formula  space group  measured  functional  remark  mean atomic volume [Å3/atom]
Ba₂SrHf₃O₉  Cmmm, no. 65  -  GGA-PBEsol  -  14.1
Fe2TiO5  Cmcm  volume 11.32 Å³/atom (diffraction)  MACE-MPA-0 (machine-learned potential)  not the ground state  11.9
KBiO₃  R3̄c, no. 167  -  MACE-MPA-0 (machine-learned potential)  -  15.8
Sr₂CaMgF₈  I4/mmm, no. 139  -  PBE+D3(BJ)  -  14.4
ordered Ge₀.₂₅Si₀.₇₅  P3m1, no. 156  -  MACE-MPA-0 (machine-learned potential)  -  21.2
AuSn₂  I4/mmm, no. 139  AuSn2 (Pbca): volume 23.88 Å³/atom (diffraction)  DFT-LDA  -  22.3
TiWTa4Al18  Cmmm  -  r²SCAN  -  15.5
fcc LaH₃  -  -  PET-OMat-S (machine-learned potential)  -  10.8